Simulation summary

magnesium cadmium zinc oxide (Mg₂CdZn₂O₅) [#160]
functional: SCAN
remark: doubtful: it includes the strain energy of another functional's geometry
E_f: -2.03 eV atom⁻¹

NaZnF3 [Pnma]
functional: PBEsol
E_f: -2.50 eV atom⁻¹
lab value: formation enthalpy -1344 kJ/mol (powder, 298 K, solution calorimetry in nitric acid)